Computed values

hexagonal WSi$_2$ in P6$_2$22, hexagonal by SevenNet-l3i5 (machine-learned potential) (remark: without LO-TO splitting) → top zone-centre optical mode 366 1/cm [expt.: WSi2 (I4/mmm): highest zone-centre phonon = 450 cm⁻¹ (film, Raman scattering)]
Cu$_2$Al$_3$ in P-3m1, trigonal, +1.6% biaxial strain in the (0001) plane by PET-OMat-S (machine-learned potential) (remark: without LO-TO splitting) → top zone-centre optical mode 349 1/cm